Computed values

Re2Ta2S7Se in P3m1, trigonal was studied in PBE, where its average DOS within approximately ±0.4 eV of the Fermi level equals 0.707 states/eV per atom and its maximum local spin moment equals 0.000 Bohr magnetons.

Within PBE, Ruddlesden–Popper Ta2SrLi2O7 in I4/mmm, tetragonal (+1.5% uniaxial strain along [001]) is found to have an average Poisson strain of -0.213 %.

Within PBE, GeSiO4 in P2/c, monoclinic (+2% biaxial strain in the (001) plane) is found to have a largest Ge–ligand distance in the first coordination shell of 2.029 Å and a lattice strain perpendicular to the (001) planes of -1.149 %.

Within MACE-MPA-0 (machine-learned potential), TiSi3O8 in C2, monoclinic (at 9 GPa) is found to have a volume per atom of 11.8 Å^3/atom.

A two-dimensional (2D) nanosheet of BiSnSbTe4 (+3% biaxial strain in its plane) was studied in PBE0@PBE, where its computed direct band gap equals 1.537 eV.

Within PBEsol, Hg3Na in Pm-3m, cubic (remark: without LO-TO splitting) is found to have a highest Γ-point phonon frequency of 155 1/cm.

α-quartz silicon dioxide in P3221, trigonal was studied in PBE, where its minimum optical phonon frequency ω_min at the Γ point (imaginary modes negative) equals 112.5 1/cm.

When Cu3AsS4 (Pmn21) is measured, the volume is 18.27 Å³/atom (diffraction). Cu3AsS4 in P-43m, cubic was studied in PBE, where its volume per atom equals 23.7 Å^3/atom.

NiPtFeMn in Pmmm, orthorhombic was studied in SevenNet-l3i5 (machine-learned potential), where its bulk modulus K equals 157 GPa.

Measurements on NiAl (Pm-3m) find a Poisson's ratio of 0.313 (polycrystal, 295 K). Within PBE, nickel monoaluminide (NiAl) in R-3m, rhombohedral (started as CuPt type) is found to have an elastic constant C13 of 85.02 GPa, an elastic constant C33 of 323.3 GPa, an elastic constant C44 of 62.93 GPa, a Hill-averaged Poisson ratio of 0.313, a longitudinal wave speed cL in a polycrystal of 6.300 km/s and a transverse sound velocity vt of the polycrystalline aggregate of 3.286 km/s.

Hf2LuKO6 in Amm2, orthorhombic (at 15 GPa) was studied in PBE, where its effective mass of electrons equals 0.90 m₀.

PdPtGe in P-62m, hexagonal was studied in LDA, where its average DOS within approximately ±0.2 eV of the Fermi level equals 0.246 states/eV per atom.

SiGe in P3m1, trigonal (-0.5% uniaxial strain along [1-100]) was studied in LDA, where its a-axis lattice constant equals 3.862 Å, its unit-cell edge length c equals 19.22 Å, its theoretical density equals 4.027 g/cc, its average nearest-neighbor distance equals 2.369 Å, its minimum first-shell distance around Ge equals 2.371 Å and its largest Ge–ligand distance in the first coordination shell equals 2.443 Å.

Within r²SCAN+D3(BJ), Bi2O2ICl in Pmn21 (remark: doubtful) is found to have a harmonic mean of the directional hole effective masses of 1.795 m₀.

trimanganese silicide (Mn3Si) in Pm-3m, cubic (on the lattice of Ni3Si) was studied in PBEsol, where its average DOS within approximately ±0.2 eV of the Fermi level equals 0.998 states/eV per atom, its degree of spin polarisation around EF equals 54.05 %, its arithmetic mean of the Voigt and Reuss shear moduli equals 91.86 GPa, its E_Hill equals 250.9 GPa, its elastic constant C11 equals 348.3 GPa and its elastic constant C12 equals 292.3 GPa.

Within PBE, Cd8Ni3PtLu3 in Fm-3m, cubic is found to have a net spin moment of 0.00 μ_B/atom.

InGaAlP3 in Imm2 (-1.5% biaxial strain in the (001) plane) was studied in PBE0@PBE, where its computed bandgap equals 2.78 eV.

Measurements on unstrained ZnIn2Se4 (I-4) find a volume of 26.60 Å³/atom (diffraction). zinc indium selenide (ZnIn2Se4) in Aem2, orthorhombic (+2.4% biaxial strain in the (001) plane) was studied in PBEsol, where its volume per atom equals 27.1 Å^3/atom.

Within Stillinger-Weber (force field), Zn4STe2Se in Pmm2, orthorhombic is found to have an arithmetic mean of the Voigt and Reuss shear moduli of 32.61 GPa, an E_Hill of 86.28 GPa, a Hill-averaged Poisson ratio of 0.323, a longitudinal wave speed cL in a polycrystal of 4.885 km/s, a transverse sound velocity vt of the polycrystalline aggregate of 2.498 km/s and a Debye temperature from elastic wave velocities of 285.2 K.

Cd5S2SeTe2 in R3m, rhombohedral (+1% biaxial strain in the (0001) plane) was studied in MACE-MPA-0 (machine-learned potential), where its energy difference ΔE with respect to the unstrained lattice equals 1.438 meV/atom and its mean in-plane stress (negative in compression) equals 0.723 GPa.

Within MS2, Ti2ZrHfO8 in Cmm2, orthorhombic (+0.5% uniaxial strain along [100]) (remark: doubtful: the result may have an error that comes from the set-up or the analysis) is found to have an effective mass of electrons of 1.31 m₀.

magnesium cobaltite (MgCo2O4) in Pmmn, orthorhombic (-3.6% biaxial strain in the (100) plane) was studied in r2SCAN, where its largest Mg–ligand distance in the first coordination shell equals 2.130 Å and its lattice strain perpendicular to the (100) planes equals 1.965 %.

When K2PtF6 (P-3m1) is measured, the volume is 14.81 Å³/atom (diffraction). Within PBE, potassium hexafluoroplatinate (K2PtF6) in P-3m1, trigonal is found to have a volume per atom of 16.1 Å^3/atom.

Within MACE-MPA-0 (machine-learned potential), GdLaB12 in Fm-3m, cubic is found to have a volume per atom of 10.2 Å^3/atom.